Computed values

SevenNet-l3i5 (machine-learned potential) run on (001)-oriented RuNiSi2 surface [P2_1, monoclinic], 9.1 Å thick layer finished: surface energy = 1.52 J/m^2
DFT-PBEsol run on TiVGe2Si2 [F222], (110) surface, 8.4 Å film finished: electronic density of states near the Fermi level (within about 0.2 eV) = 0.793 states/eV per atom
DFT-PBE run on (100)-oriented beta-Ga2O3 surface [C2/m, monoclinic], 12.1 Å thick layer finished: electron affinity = 5.00 eV [expt.: electron affinity 4 eV (single crystal, (100) face, photoemission spectroscopy)]
DFT-PBEsol run on Zn2SnGeO6 [R3, rhombohedral], Ga on the Ge site, 1/4 substitution finished: computed largest eigenvalue gap in the neighborhood of the Fermi level = 1.483 eV, computed HOMO-LUMO gap = 0.000 eV
DFT (r2SCAN) run on (110)-oriented Pb2SSe surface [P4/mmm, tetragonal], 12.2 Å thick layer (remark: doubtful: it includes the strain energy of another functional's geometry) finished: surface energy = 0.21 J/m^2
revTPSS run on (11-20)-oriented In2Ga2AlSb5 surface [R3m, rhombohedral], 6.8 Å thick layer finished: electron affinity = 4.58 eV
HSE06@PBE run on monoclinic HfO2 [P21/c], (010) surface, 5.2 Å film finished: computed E_g^dir = 3.434 eV [expt.: bulk HfO2 (monoclinic, P21/c): smallest direct gap 5.61 eV (powder, 300 K, diffuse reflectance)]
DFT-PBEsol run on ScAlP2 [P3m1, trigonal] finished: a-axis length = 4.001 Å, c-axis lattice parameter = 6.616 Å, calculated density = 2.423 g/cm3, average nearest-neighbour interatomic distance = 2.412 Å, minimum distance between any two atoms = 2.367 Å
r2SCAN+D3(BJ) run on trigonal Te [P3221], neutral Te vacancy, 27-atom cell, from the pure elements (remark: doubtful) finished: E_f = 1.26 eV [expt.: Te (P3121): vacancy formation energy 0.8 eV (single crystal, approximate, from quenched-in acceptor concentration attributed to vacancies, quenching)]
rev-vdW-DF2 run on MoSeTe [P-3m1, trigonal], neutral Mo-on-Se antisite, biaxially strained by +1.2% in the (0001) plane (ordered-cell indices), supercell of 24 atoms finished: mean outward displacement of first-shell atoms from the defect site = -0.142 Å, maximum host-atom displacement = 0.147 Å
DFT-PBEsol run on HfZrN2 [P4/nmm, tetragonal], O on the N site (next to 1 Hf and 5 Zr), 1/16 substitution finished: electronic density of states near the Fermi level (within about 0.4 eV) = 0.310 states/eV per atom
DFT (LDA) run on Na2GeO3 [Cmc2_1, orthorhombic], B on the Ge site, 1/6 substitution finished: cell spin magnetic moment = 1 μB, maximum local spin moment = 0.468 μB
rVV10 run on Bi2Sb2SeTe5 [Pm], sheet, 1 layer (remark: doubtful: it includes the strain energy of another functional's geometry) finished: ΔE_f = -0.09 eV atom⁻¹
DFT-PBE run on CoPtNi [P3m1], Al substituting for Pt, 1 in 9 finished: a-axis length = 2.645 Å, c-axis lattice parameter = 6.308 Å, ⟨d_NN⟩ (dopant site, 12-fold coordination) = 2.640 Å, ΔV_atom/V_atom = -0.887 %
PBE+D3(BJ) run on CdPbSSe [R3m, rhombohedral], In on the Cd site, 1/7 substitution finished: computed largest eigenvalue gap in the neighborhood of the Fermi level = 0.303 eV, computed HOMO-LUMO gap = 0.000 eV
DFT-PBEsol run on Hf2Sn2S7Te [Cm, monoclinic], Zr on the Hf site, 1/4 substitution finished: energy of substitution = 0.05 eV
BLYP run on (100)-oriented MnFe6 surface [C2/m, monoclinic], 13.1 Å thick layer finished: vacuum work function = 3.65 eV
PBE+D3(BJ) run on In5AlP2As4 [Pm, monoclinic], neutral Al-on-In antisite (site 3 of 5), 24-atom supercell, elemental reference states (remark: doubtful: it includes the strain energy of another functional's geometry) finished: E_f = -0.40 eV
DFT (LDA) run on NiBr2 [R-3m, rhombohedral], freestanding sheet, 3 monolayers finished: maximum local spin moment = 1.346 μB
PET-OMAD-S (machine-learned potential) run on Si3GeSn2 [P3m1] (remark: without LO-TO splitting) finished: maximum zone-center phonon frequency (no LO-TO splitting) = 436 cm^-1
DFT-PBEsol run on TaSiC2 [P6_3mc, hexagonal] finished: ΔE_f = 0.11 eV atom⁻¹
optB88-vdW run on GeBiSbTe4, neutral vacancy on the Te sublattice (next to 3 Bi) in a sheet, cell size N_atoms = 28 (remark: doubtful) finished: electron affinity = 4.49 eV
HSE06@PBE run on rutile GeO2 [P42/mnm], (100) surface, 8.8 Å film finished: computed energy gap = 3.87 eV [expt.: bulk GeO2 (rutile, P42/mnm): band gap 4.68 eV (10 K, optical absorption)]
DFT-PBEsol run on AgInS2 [C2/m] finished: calculated density = 6.213 g/cm3, average nearest-neighbour interatomic distance = 2.658 Å, average distance between Ag and its 6 nearest neighbours = 2.709 Å [expt.: AgInS2 (chalcopyrite, I-42d): density 4.97 g/cm³]
DFT-PBEsol run on Zn4Te3Se [P-43m, cubic] finished: longitudinal wave velocity of the polycrystalline aggregate = 3.899 km/s, transverse sound velocity v_t of the polycrystalline aggregate = 2.086 km/s, Debye temperature Θ_D from the average sound velocity = 232.6 K
DFT (r2SCAN) run on InGaAs2 [Pmn21], (100) surface, 4.1 Å film finished: surface energy = 0.46 J/m^2
PET-OMat-S (machine-learned potential) run on Ta2NbC3 [I4/mmm, tetragonal], N on the C site (next to 4 Nb and 2 Ta), 1/15 substitution finished: energy of substitution = -0.90 eV
HSEsol run on zinc-blende SiGe finished: computed energy gap = 1.09 eV [expt.: Si0.5Ge0.5 (alloy, amorphous): optical gap 1.43 eV (film, hydrogenated a-Si,Ge:H, about 50 at.% Ge, magnetron sputtered, Tauc plot)]
DFT (r2SCAN) run on Mg2TiGeO6 [R3, rhombohedral], neutral Ti-on-Mg antisite (site 2 of 2), cell size N_atoms = 40 finished: computed largest eigenvalue gap in the neighborhood of the Fermi level = 3.160 eV, computed HOMO-LUMO gap = 0.000 eV
hybrid DFT (HSE06) run on Sn3S4Se2 [P-3m1], As substituting for Se, 1 in 8 finished: computed HOMO-LUMO gap = 0.000 eV, maximum local spin moment = 0.234 μB
DFT (LDA) run on (010)-oriented AlGaAs2 surface [Cm, monoclinic], 6.0 Å thick layer finished: average nearest-neighbour interatomic distance = 2.419 Å, film thickness measured between the outermost atomic centers = 4.414 Å, minimum distance between any two atoms = 2.394 Å
Stillinger-Weber (force field) run on Cd2Hg3ZnSe3Te3 [Cm, monoclinic] finished: volume = 29.8 Å³ per atom